DFT results

compound  space group  theory  remark  average volume per atom [A^3/atom]  experimental value
Hf3ZrMn8  P3m1  PET-OMat-S (machine-learned potential)  -  14.1  -
Ca2PbO4 (calcium orthoplumbate)  Pbam  MACE-MPA-0 (machine-learned potential)  -  14.3  volume 13.73 Å³/atom (diffraction)
Ga3AlIn2Sb6  Cm  r²SCAN  doubtful: the cells may differ in a second way, such as a distortion that only some of them made, so their differences needn't come from the stated change  24.8  -
C3GeSi3Sn  R3m  GGA-PBEsol  -  13.8  -
GeIn2O7Si  Cm  SevenNet-l3i5 (machine-learned potential)  -  12.9  -
rocksalt magnesium sulphide  -  AM05  -  17.8  volume 17.61 Å³/atom (diffraction)
CoNiSi2  Pmc21  GGA-PBE  -  12.0  -
CrB-type yttrium monosilicide  -  GGA-PBE  -  21.7  -
dhcp palladium  -  EAM (force field)  -  14.7  Pd (Fm-3m): volume 14.75 Å³/atom (diffraction)
AlInK2Te4  I-42m  PET-OMAD-S (machine-learned potential)  -  32.2  -
NaLiCO3 (lithium sodium carbonate)  C2/m  MACE-MPA-0+D3(BJ) (machine-learned potential)  -  10.8  NaLiCO3 (P1): volume 10.78 Å³/atom (295 K, diffraction)
O2PbSn  P4mm  rev-vdW-DF2  -  19.0  -
Al2Mg2N8Si3Zn  Pm  SevenNet-l3i5 (machine-learned potential)  -  10.8  -
Al3B2InN6  P1  PET-OMat-S (machine-learned potential)  -  10.2  -
Hg3SeTe2  P3m1  PET-OMat-S (machine-learned potential)  -  34.9  -
AlInO3  R3m  r²SCAN  -  10.9  -
NbS8TaW2  Cmm2  GGA-PBEsol  -  19.2  -
Ag3NbSTe3  R3m  PET-OMAD-S (machine-learned potential)  -  29.9  -
CdHg2S8Zn5  Pm  PET-OMat-S (machine-learned potential)  -  22.5  -
Hg3ZnSeSTe2  Cm  LDA  -  28.1  -
1T-niobium disulphide  -  PBE+D3(BJ)  -  18.3  -
Hg3SeTe5Zn3  P31m  Stillinger-Weber (force field)  -  29.8  -
ordered Zr0.5Ti0.5O2  I-4m2  MACE-MPA-0 (machine-learned potential)  -  13.4  -
ordered Sn0.0625Ge0.3125Si0.625  P1  GGA-PBEsol  -  21.7  -